crystal  symmetry  system  method  remark  result  expt.
(100)-oriented MgLiFrTe2 surface  #119  slab thickness = 13.9 Å  HISS  -  ionization potential (IP) 5.39 eV  -
Ru6NbTa2Ti3  #107  -  LDA  -  electronic DOS in a window of about ±0.4 eV centered on the Fermi energy 1.150 states/eV per atom  -
VTc  Pm-3m  -  MACE-MPA-0 (machine-learned potential)  -  mean atomic volume 13.8 Å3/atom  volume 13.84 Å³/atom (diffraction)
La3Rh2CuIn3  P-62m  (10-10) surface, 19.5 Å film  HSE06  -  electronic DOS in a window of about ±0.2 eV centered on the Fermi energy 0.481 states/eV per atom  -
BeAg2SnS4  I-4  -  HSE06  -  unit cell dimension a 5.742 Å; c-axis length 10.34 Å; density 4.594 g/cm^3; average nearest-neighbor distance 2.269 Å; separation of the closest pair of atoms 2.118 Å  -
Na3H2I  -  (100)-oriented film, ≈9-Å-thick layer with the outermost Na substituted by Rb, indices in the ordered crystal's lattice basis  GGA-PBEsol  -  CBM depth below vacuum 0.73 eV  -
(100)-oriented RhLaPF surface  #129  slab thickness = 5.8 Å  PBEsol+DMFT  -  theoretical bandgap 0.00 eV  -
(010)-oriented Al3Au2IrZrHf2 surface  #38  slab thickness = 5.8 Å  TM  -  work function Φ 3.64 eV  -
silicon diarsenide (SiAs2)  -  neutral silicon monovacancy (site 2 of 2) in a sheet, 48-atom simulation cell, As-rich chemical potentials  LDA  doubtful: it includes the strain energy of another functional's geometry  defect formation enthalpy ΔHf 2.36 eV  -
cubic Laves phase Cr2Ta  -  -  optB86b-vdW  -  electronic DOS in a window of about ±0.4 eV centered on the Fermi energy 1.081 states/eV per atom  -
KFr3Cl4  #65  -  LAK  doubtful  mh* (harmonic average over directions) 1.349 m_e  -
Cr2MnO8  -  two-dimensional structure  HSE06  -  ionization potential (IP) 9.88 eV  -
Ir2O2F3  -  (001)-oriented film, ≈11-Å-thick layer with the outermost F substituted by Cl, indices in the ordered crystal's lattice basis  GGA-PBEsol  -  magnetization M 0.07 μB/atom  -
Cu2CdMgO4  #65  -  SOGGA  doubtful: the cell and its end members may not have kept one structure  formation energy referenced to the Cmmm phases of MgCd3O4 and MgCu3O4 25.25 meV/atom  -
Bi2Sr4O  #139  -  GGA-PBEsol  -  mh* (harmonic average over directions) 0.177 m_e  -
Ni2Pt2TiHf2As4  #6  palladium substitutional on nickel (9-fold site), 1 in every 6 substituted  HSE06  -  electronic DOS in a window of about ±0.4 eV centered on the Fermi energy 0.192 states/eV per atom  -
indium monoselenide (InSe)  #59  lead substitutional on indium (6-fold site), 1 in every 12 substituted  r²SCAN  -  substitution energy 0.05 eV  -
(010)-oriented CdAg2SiS3Te surface  #8  slab thickness = 11.8 Å  TM  -  CBM depth below vacuum 4.22 eV  -
VNbTa2O10  #38  molybdenum substitutional on tantalum (site 1 of 2), 1 in every 4 substituted  r²SCAN  -  unit cell dimension a 6.969 Å; lattice parameter b 6.989 Å; c-axis length 9.253 Å; average bond length at the dopant site (5 nearest neighbors) 1.862 Å; per-atom volume change ΔV/V0 -1.057 %  -
LaAuPt2  Cmcm  -  r²SCAN  -  enthalpy of formation -0.81 eV/atom  -
Si8C2Sn3Ge3  C2  -  PET-OMAD-S (machine-learned potential)  -  modulus of rigidity (Hill average) 44.58 GPa; Young's modulus E in the Hill approximation 113.1 GPa; highest Γ-point phonon frequency of the simulation cell 697.1 cm^-1; formation energy referenced to the Pmm2 phases of Si4CGe3 and Si4CSn3 20.02 meV/atom; ν_VRH 0.269; speed of sound (longitudinal, polycrystalline) 5.686 km/s  -
IrCoCuAl  F-43m  (110) surface, 4.1 Å film  GGA-PBEsol  -  theoretical bandgap 0.00 eV  -
KB2BiO6  #2  -  SevenNet-0 (machine-learned potential)  -  mean atomic volume 14.2 Å3/atom  -
Ca3Mg2Al  Cmmm  neutral Ca vacancy (next to 3 Al, 6 Ca and 5 Mg), 36-atom cell, from the pure elements  r2SCAN+D3(BJ)-ATM  doubtful  defect formation enthalpy ΔHf 1.42 eV  -
Al2ZrSc9  #123  neutral aluminum-on-scandium antisite defect (site 3 of 4), 24 atoms/cell  SCAN+rVV10  -  electronic DOS in a window of about ±0.4 eV centered on the Fermi energy 1.191 states/eV per atom  -
Ni3Pu  #166  gold substitutional on nickel (site 1 of 3), 11.1% Au-doped  v2-sregTM  -  electronic DOS in a window of about ±0.4 eV centered on the Fermi energy 1.620 states/eV per atom; spin polarisation near the Fermi level 60.81 %; net spin magnetisation per cell 14.51 Bohr magnetons; largest on-site spin moment 4.960 Bohr magnetons  -
UAsSb  #129  neutral uranium monovacancy, 24 atoms/cell  r²SCAN  doubtful  net spin magnetisation per cell 2.991 Bohr magnetons  -
Ga2Al3Sb5  Cm  -  HSE06  -  unit cell dimension a 14.44 Å; lattice parameter b 4.359 Å; c-axis length 10.67 Å; density 4.714 g/cm^3; average nearest-neighbor distance 2.663 Å; angle between the a and c axes of the conventional cell 119.5 degrees  -
HgZnMg2Te4  #6  -  GGA-PBEsol  -  density 5.310 g/cm^3; average nearest-neighbor distance 2.711 Å; unit cell dimension a 6.365 Å; lattice parameter b 4.500 Å; c-axis length 9.006 Å; angle between the a and c axes of the conventional cell 90.05 degrees  -
Cu4MgP2  -  (001)-oriented film, with a thickness of about 9 Å, orientation given in the ordered crystal's own axes  GGA-PBEsol  -  electronic DOS in a window of about ±0.2 eV centered on the Fermi energy 0.169 states/eV per atom  -
nickel monosilicide (NiSi)  #59  -  WC  -  electronic DOS in a window of about ±0.4 eV centered on the Fermi energy 0.278 states/eV per atom  -
SnAuLa  #216  -  HSE06  -  theoretical smallest direct gap 0.875 eV  -